DFT results

hybrid DFT (HSE06) predicts that MgMnTe2 (P-4m2) has a largest spin moment on one atom of 4.471 μB.

PBE+U gives Rb2KMnF5 (P4/mbm) a largest spin moment on one atom of 4.610 μB.

DFT (PBE) gives BaNi9P5 (P6_3/mmc) a largest spin moment on one atom of 0.000 μB.

DFT (r2SCAN) predicts that Bi2RuAlO6 (Fm-3m) (at a pressure of 8 GPa) (remark: doubtful) has a largest spin moment on one atom of 0.849 μB.

PBE+U gives rhombohedral iron(III) fluoride (R-3c) ((0001) biaxial strain, ε = +1.5%) a largest spin moment on one atom of 4.466 μB. Experiment gives unstrained FeF3 (rhombohedral, R-3c) an ordered moment of 4.45 μB (for Fe, neutron diffraction).

DFT (r2SCAN) predicts that PbVP2O8 (C2/c) has a largest spin moment on one atom of 1.010 μB.

PBE+U gives PbCoTaO5 (C2/c) a largest spin moment on one atom of 3.010 μB.

DFT (r2SCAN) gives CuCdCrF6 (P-31c) a largest spin moment on one atom of 2.960 μB.

PBE+U gives AgNiHfF7 (Cmcm) a largest spin moment on one atom of 1.860 μB.

hybrid DFT (HSE06) predicts that Mn2FeO3 (P-3m1) has a largest spin moment on one atom of 4.237 μB.

DFT (PBE) gives CrTaO4 (Cmmm) (-3% biaxial strain in the (001) plane) a largest spin moment on one atom of 2.770 μB, an energy relative to the unstrained cell of 25.87 meV/atom and a mean in-plane stress, positive in tension of -12.63 GPa.

DFT-LDA predicts that CrSBr (chromium sulfide bromide) (Pmmn) (+0.8% axial strain in the [001] direction) has a largest spin moment on one atom of 2.670 μB, an energy relative to the unstrained cell of 0.093 meV/atom and a uniaxial stress, positive in tension of 0.178 GPa. When CrSBr (Pmmn) is measured, the ordered moment is 3.09 μB (for Cr, at 1.8 K, by neutron diffraction, on a powder).

PBE+U predicts that SrCo2P2O8 (P-1) has a largest spin moment on one atom of 2.730 μB.

DFT (r2SCAN) predicts that Rb2KCrF6 (Fm-3m) has a largest spin moment on one atom of 2.844 μB.

hybrid DFT (HSE06) predicts that CrAlO2Cl2 (Pmm2) (+1.5% axial strain in the [010] direction) has a largest spin moment on one atom of 2.933 μB.

hybrid DFT (HSE06) gives Sr3VO4 (Pm-3m) a largest spin moment on one atom of 2.503 μB.

DFT (PBE) gives RuRhNi (P3m1) (remark: doubtful) a largest spin moment on one atom of 0.243 μB.

DFT (r2SCAN) gives Na2MgFeF7 weberite a largest spin moment on one atom of 4.300 μB.

hybrid DFT (HSE06) predicts that an isolated sheet of ScFeCl6 (biaxial in-plane strain ε = +2%) has a largest spin moment on one atom of 4.084 μB.

DFT (PBE) predicts that a sheet of W2ReS3Se3 has a largest spin moment on one atom of 0.484 μB.

DFT (PBE) predicts that Sc9W4Co (P6_3/mmc) has a largest spin moment on one atom of 0.000 μB.

DFT (r2SCAN) gives VMoSSe3 (P3m1) (on the lattice of WMoSSe3) (remark: doubtful) a largest spin moment on one atom of 1.085 μB.

DFT-LDA gives MnZnSb2O7 (C2) (-1.6% uniaxial strain along [010]) a largest spin moment on one atom of 4.642 μB, an energy relative to the unstrained cell of 0.388 meV/atom and a uniaxial stress, positive in tension of -0.533 GPa.

vdW-DF-cx predicts that Ba4AlFeNb2O12 (Amm2) (+1.5% axial strain in the [010] direction) has a largest spin moment on one atom of 3.899 μB.